Simulation summary

Task: estimate the optB88-vdW result for TaW2TiSe8 [Pmm2].
Answer: DOS near EF (about ±0.4 eV) 0.503 states/eV per atom

Task: estimate the Tersoff (force field) result for SiC [P63mc] (+1.6% biaxial strain in the (0001) plane, other dimensions held).
Answer: E(ε) − E(0) 9.609 meV per atom and ⟨σ∥⟩ (tension positive) 9.206 GPa

Q: What does DFT (PBEsol) give for Au2LiAs2 [#139]?
A: The DOS near EF (about ±0.2 eV) is 0.228 states/eV per atom.

Q: What does DFT (PBEsol) give for CrCl2 [#34]?
A: The largest local spin magnetic moment μ_spin is 3.321 μ_B.
In the lab, CrCl2 (Pnnm) shows an ordered moment of 3.68 μB (for Cr, 4.2 K).

Q: What does DFT (PBE) give for GaZr [P-6m2]?
A: The calculated energy band gap is 0.00 eV.

Task: estimate the PBE+D3(BJ)-ATM result for KSrCO3F [P-6m2] (+3% uniaxial strain along [0001]).
Answer: lowest optical phonon frequency at Γ (imaginary shown as negative) 78.01 cm⁻¹, mean clamped-ion dielectric constant 2.309, directionally averaged long-wavelength refractive index 1.520 and ne − no -0.120
As measured, unstrained KSrCO3F (P-6m2) has a size of the birefringence of 0.1049 (at 1064 nm, refractive indices measured at five wavelengths).

Q: What does DFT (PBEsol) give for Sn3SiGe5C9 [#157]?
A: The lattice parameter a is 5.757 angstrom, the c-axis lattice parameter is 8.175 angstrom, the volumetric mass density is 6.053 g/cm^3, the average nearest-neighbor distance is 1.979 angstrom, the shortest Ge nearest-neighbour distance is 1.940 angstrom and the first-shell Ge bond distance (max.) is 2.049 angstrom.

Q: What does DFT-LDA give for MgAuP [Pnma]?
A: The calculated energy band gap is 0.00 eV.

Q: What does r2SCAN meta-GGA give for ScLu2YO6 [#146] (+0.5% biaxial strain in the (11-20) plane)?
A: The E(ε) − E(0) is 0.328 meV per atom and the ⟨σ∥⟩ (tension positive) is 1.227 GPa.

Task: estimate the PET-MAD-S 1.6 (machine-learned potential) result for Co4GeSi3 [#146] (-3% biaxial strain in the (10-10) plane, other dimensions held).
Answer: E(ε) − E(0) 31.66 meV per atom and ⟨σ∥⟩ (tension positive) -17.14 GPa

Q: What does DFT (PBE) give for Na5LiS6 [Amm2]?
A: The atomic volume is 22.0 Å³/atom.

Task: estimate the DFT (PBEsol) result for half-Heusler FeTaSb.
Answer: lattice parameter a 5.888 angstrom, volumetric mass density 11.67 g/cm^3, average nearest-neighbor distance 2.550 angstrom, shortest Ta nearest-neighbour distance 2.550 angstrom and first-shell Ta bond distance (max.) 2.550 angstrom
Experimentally, it has a = 5.938 Å (cubic half-Heusler, ceramic, powder XRD).

Task: estimate the DFT (PBEsol) result for SnTiSr2O6 [#123] (remark: doubtful).
Answer: effective mass of electrons 0.64 mₑ

Task: estimate the PET-MAD-S 1.6 (machine-learned potential) result for antifluorite Rb2Te (remark: without LO-TO splitting).
Answer: maximum zone-center phonon frequency (no LO-TO splitting) 84 cm⁻¹

Q: What does DFT (PBEsol) give for WHfN2 [#12]?
A: The volumetric mass density is 15.08 g/cm^3, the average nearest-neighbor distance is 2.201 angstrom, the lattice parameter a is 12.60 angstrom, the lattice constant b is 2.956 angstrom, the c-axis lattice parameter is 7.684 angstrom and the interaxial angle β in the conventional cell is 115.7 °.

Q: What does DFT-LDA give for Ge2Y2Te5 [#164]?
A: The calculated energy band gap is 0.90 eV.